DFT results

compound  symmetry  case  theory  volume per atom [Å^3/atom]  measured
14H-silicon carbide  -  at 7.5 GPa  GFN1-xTB (tight binding)  10.9  SiC (P3m1) at ambient pressure: volume 10.35 Å³/atom (diffraction)
Fe4O3F5  Amm2  -1.5% uniaxial strain along [010]  DFT (PBE)  11.3  -
InGa2As3  #119  -  PBE+D3(BJ)  25.1  -
rutile niobium dioxide  -  -  DFT (PBEsol)  11.6  NbO2 (I41/a): volume 11.59 Å³/atom (diffraction)
Al8P4Sb3As  R3m  -  DFT (PBEsol)  23.9  -
Sc2BN3  P63mc  -  PET-OMAD-S (machine-learned potential)  11.6  -
SnMoTe4  #156  -  r2SCAN+rVV10  29.3  -
RbLiF2  #15  +1% strain applied along the [100] axis  DFT (PBEsol)  15.6  unstrained RbLiF2 (C2/c): volume 15.92 Å³/atom (diffraction)